Simulation summary

PBE+D3(BJ) predicts that a 2D sheet of Sn3S5Se (Cm, No. 8) (1L nanosheet) has a heat of formation of -0.4 eV atom⁻¹.

PW91 gives MgCuO2 (I41/amd, No. 141) (remark: doubtful: it includes the strain energy of another functional's geometry) a heat of formation of -1.6 eV atom⁻¹.

DFT (PBE) predicts that SnSiO4 (C2221, No. 20) (remark: doubtful: it includes the strain energy of another functional's geometry) has a heat of formation of -2.0 eV atom⁻¹.

MACE-MPA-0+D3(BJ) (machine-learned potential) gives Sn4Si3GeO16 (Pmm2, No. 25) a heat of formation of -2.2 eV atom⁻¹.

r2SCAN meta-GGA predicts that Ga5AlSb6 (C222, No. 21) has a heat of formation of -0.2 eV atom⁻¹.

DFT (PBE) gives kotoite (Mg3B2O6) (remark: doubtful: it includes the strain energy of another functional's geometry) a heat of formation of -2.6 eV atom⁻¹.

SevenNet-l3i5 (machine-learned potential) predicts that LaLuZr2O7 (Imma, No. 74) has a heat of formation of -3.4 eV atom⁻¹.

revTPSS predicts that Ga5AlP6 (Cm, No. 8) (remark: doubtful: it includes the strain energy of another functional's geometry) has a heat of formation of -0.4 eV atom⁻¹.

RPBE gives Cd2MgZn3O6 (Cm, No. 8) a heat of formation of -1.4 eV atom⁻¹.

MACE-MPA-0 (machine-learned potential) predicts that Cd2AsBr (P3m1, No. 156) has a heat of formation of -0.4 eV atom⁻¹.

r2SCAN meta-GGA gives SnGeSi4 (Imm2, No. 44) a heat of formation of 0.1 eV atom⁻¹.

MACE-MPA-0 (machine-learned potential) gives InGaSb2 (Cm, No. 8) a heat of formation of -0.1 eV atom⁻¹.

r2SCAN meta-GGA gives HfI4 (P2/c, No. 13) (remark: doubtful: it includes the strain energy of another functional's geometry) a heat of formation of -1.2 eV atom⁻¹. When HfI4 (C2/c) is measured, the formation enthalpy is -493.7 kJ/mol (298.15 K).

DFT (PBE) predicts that PtNiGe2 (Pmc21, No. 26) has a heat of formation of -0.4 eV atom⁻¹.

r2SCAN+rVV10 predicts that TaWMo2Si8 (Cmm2, No. 35) (remark: doubtful: it includes the strain energy of another functional's geometry) has a heat of formation of -0.4 eV atom⁻¹.

DFT (PBE) gives ZrNb3C4 (R-3m) (remark: doubtful: it includes the strain energy of another functional's geometry) a heat of formation of -0.7 eV atom⁻¹.

DFT (PBE) gives TaVN2 (P-6, No. 174) (remark: doubtful: it includes the strain energy of another functional's geometry) a heat of formation of -1.2 eV atom⁻¹.

PBE+D3(BJ) gives Nb2W2S5Te3 (Pm) a heat of formation of -0.7 eV atom⁻¹.

r2SCAN meta-GGA predicts that WSiC2 (R3m, No. 160) (remark: doubtful: it includes the strain energy of another functional's geometry) has a heat of formation of 0.2 eV atom⁻¹.

vdW-DF-cx predicts that OsRuFe6C8 (R3, No. 146) (remark: doubtful: it includes the strain energy of another functional's geometry) has a heat of formation of 0.5 eV atom⁻¹.

DFT (PBEsol) predicts that Y2ScInF12 (I-42m) has a heat of formation of -3.6 eV atom⁻¹.

DFT (PBEsol) predicts that Sn2Ge2Hf3SiO16 (Pmm2, No. 25) has a heat of formation of -2.4 eV atom⁻¹.

PET-OMat-S (machine-learned potential) gives CoP2 (P21/c, No. 14) a heat of formation of -0.6 eV atom⁻¹.

SevenNet-l3i5 (machine-learned potential) gives Ba2SnTiO6 (P4mm, No. 99) a heat of formation of -2.6 eV atom⁻¹.

DFT (PBE) gives ZrTiO4 (I41md) a heat of formation of -3.2 eV atom⁻¹. When ZrTiO4 (Pbcn) is measured, the formation enthalpy is -2024.1 kJ/mol (298 K).

PET-OMat-S (machine-learned potential) gives Hf2Ta3CN4 (Cm, No. 8) a heat of formation of -1.2 eV atom⁻¹.

BLYP gives NaTaO3 (R3c) (remark: doubtful: it includes the strain energy of another functional's geometry) a heat of formation of -2.8 eV atom⁻¹. In the lab, NaTaO3 (orthorhombic perovskite, Pnma) shows a formation enthalpy of -2.856 eV/atom (powder, 298 K, oxide melt solution calorimetry with thermochemical cycle).

DFT (PBEsol) predicts that Ni2Ga3 (P-3m1, No. 164) (remark: doubtful: it includes the strain energy of another functional's geometry) has a heat of formation of -0.4 eV atom⁻¹.

PBEsol+D3(BJ) gives Na4Mg2Se3S (Fmm2, No. 42) a heat of formation of -1.1 eV atom⁻¹.

PET-OMat-S (machine-learned potential) gives Ca2Si2As3Br3 (Cm, No. 8) a heat of formation of -0.7 eV atom⁻¹.

DFT (PBEsol) gives Sr3ZrTiRuO9 (P3m1, No. 156) a heat of formation of -2.8 eV atom⁻¹.

r2SCAN meta-GGA predicts that Mo4S5Te3 (Pm, No. 6) (remark: doubtful: it includes the strain energy of another functional's geometry) has a heat of formation of -0.7 eV atom⁻¹.